Simulation summary

| compound | symmetry | case | method | remark | result | experimental value |
|---|---|---|---|---|---|---|
| TaTiMn₄B₂ | Amm2 | +2.4% uniaxial strain along [100], other dimensions held | PBEsol+DMFT | - | calculated energy band gap 0.00 eV | - |
| Ti3Cu | Pm-3m | +1% biaxial strain in the (110) plane, other dimensions held | EAM (force field) | - | E(ε) − E(0) 2.380 meV atom⁻¹; average in-plane stress (σ_xx + σ_yy)/2 (tensile > 0) 2.272 GPa | - |
| C₁₃H₁₀N₄O₅ | C2 | at 1.5 GPa | r²SCAN+D3(BJ) | - | a 19.87 Å; lattice parameter b 4.661 Å; unit cell dimension c 6.515 Å; D_calc 1.772 g/cc; average nearest-neighbor distance ⟨d_NN⟩ 1.147 Å; shortest O–X distance (X in the first shell) 1.223 Å | C13H10N4O5 (C2): a = 20.95, b = 4.712, c = 6.715 Å (single crystal, single-crystal X-ray diffraction, on the paper's own axes) |
| Rb₂Al₂PbSn | P4mm | +2.25% shear strain between [110] and [001] | MACE-MPA-0 (machine-learned potential) | - | E(ε) − E(0) 0.495 meV atom⁻¹; shear component of the stress tensor 0.208 GPa | - |
| ditungsten carbide | P3̄1m | +2% biaxial strain in the (11-20) plane | DFT (r2SCAN) | doubtful: two programs disagree under PBEsol | reflectance R at λ = 589 nm 51.90 %; imaginary refractive index (589 nm) 2.985; imaginary refractive index (193 nm) 2.197 | - |
| Ti2HfMoC4 | C2/m | -0.75% biaxial strain in the (001) plane | DFT (r2SCAN) | - | a 10.25 Å; lattice parameter b 3.097 Å; unit cell dimension c 5.421 Å; D_calc 8.197 g/cc; average nearest-neighbor distance ⟨d_NN⟩ 2.171 Å; shortest Mo–X distance (X in the first shell) 2.193 Å | - |
| Li₃NpS₄ | C2/c | - | hybrid DFT (HSE06) | doubtful: it includes the strain energy of another functional's geometry | relative energy vs. Fmmm ordering -1.216 meV atom⁻¹ | - |
| C₃H₅NS₂ | P1̄ | at 1.5 GPa | HSE06+D3 | - | longest S–X distance (X = first-shell neighbor) 1.801 Å; relative volume change -10.06 % | - |
| Sr₂ZrBiO₆ | P2₁/c | +1.5% uniaxial strain along [010], other dimensions held | MACE-MPA-0 (machine-learned potential) | - | E(ε) − E(0) 2.117 meV atom⁻¹; uniaxial stress (+ tensile, − compressive) 2.942 GPa | - |
| Sc₃AgZn₂ | P3̄m1 | - | DFT-PBEsol | - | E_f -0.35 eV atom⁻¹ | - |
| Sn₂PbCdSe₄ | Cmmm | - | rSCAN | - | calculated energy band gap 0.00 eV | - |
| Al₂B₃P₄As | R3m | - | r²SCAN0 | - | calculated E_g^dir 3.129 eV | - |
| SrPbZn2O2S2 | P3m1 | -2.4% uniaxial strain along [11-20] | GLLB-SC | - | calculated energy band gap 4.00 eV | - |
| Pu2SOF2 | I222 | - | HSE12 | - | magnetic moment per atom 1.67 Bohr magnetons per atom | - |
| K₃MgZn₂Sb₃O₁₂ | C2 | - | SevenNet-l3i5 (machine-learned potential) | without LO-TO splitting | highest phonon wavenumber at q = 0 (without LO–TO splitting) 774 cm-1 | - |
| SC16 gallium arsenide | - | -4.5% uniaxial strain along [111] | N12 | - | E(ε) − E(0) 15.86 meV atom⁻¹; uniaxial stress (+ tensile, − compressive) -5.243 GPa | - |
| ZrCuAl | Imma | - | PET-MAD-S 1.6 (machine-learned potential) | - | volume 16.1 Å³ per atom | - |
| Nb₃Hf₃GeSi₂ | P6̄2m | - | optB86b-vdW | - | D(E) averaged from about 0.2 eV below to about 0.2 eV above E_F 0.508 states/eV per atom | - |
| C₈H₁₀Sb₂ | P2₁/c | - | r²SCAN+rVV10 | - | volume 9.9 Å³ per atom | - |
| BaCaSb | P4/nmm | - | DFT-PBEsol | - | volume 35.7 Å³ per atom | - |
| YAl6BN8 | P3m1 | - | PET-OMat-S (machine-learned potential) | - | C11 -173.7 GPa; C12 596.7 GPa; C13 93.39 GPa; C33 365.1 GPa; C44 -110.6 GPa | - |
| Si₁₃C | Imm2 | - | GAM | doubtful: the gap is so narrow that the bands may be inverted | harmonic average of the effective mass of holes over crystal directions 0.272 m0 | - |
| Ca2CoO3 | Immm | - | DFT-PBEsol | - | E_f -2.35 eV atom⁻¹ | - |
| V₂Ir₃Ag | P4/mmm | - | PET-OMAD-S (machine-learned potential) | - | bulk modulus B 235 GPa | - |
| Ir₂TiGa | Fm3̄m | on the lattice of Ir2ZnGa | TM | - | D(E) averaged from about 0.2 eV below to about 0.2 eV above E_F 1.255 states/eV per atom; average Fermi velocity 1.936 10⁵ m/s | - |
| CuAu₃Ag₂In₄Sn₂ | Amm2 | - | DFT (r2SCAN) | - | D_calc 9.681 g/cc; average nearest-neighbor distance ⟨d_NN⟩ 2.733 Å; a 4.648 Å; lattice parameter b 9.159 Å; unit cell dimension c 12.63 Å | - |
| RbTlCu2F6 | I422 | at 4 GPa | DFT (LDA) | - | D(E) averaged from about 0.2 eV below to about 0.2 eV above E_F 0.312 states/eV per atom | - |
| Sr₃MoO₆ | C2/m | -1.5% uniaxial strain along [010] | evGW0@r²SCAN | - | calculated E_g^dir 4.479 eV | - |
| HfZr₂S₄Se₂ | P3̄m1 | - | r²SCAN+D3(BJ) | - | harmonic average of the effective mass of holes over crystal directions 0.343 m0; median optical transition energy 3.974 eV | - |
| NbVReMoB₄ | Amm2 | +1% biaxial strain in the (100) plane | DFT (r2SCAN) | - | volume 10.3 Å³ per atom | - |
| Nb₇Mo | I4/mmm | - | DFT-PBEsol | - | lowest q = 0 optical phonon frequency ν_opt (minus sign if imaginary) 111.0 cm-1 | - |
| MgAlInHfO₆ | R3 | - | hybrid DFT (HSE06) | - | calculated E_g^dir 5.449 eV | - |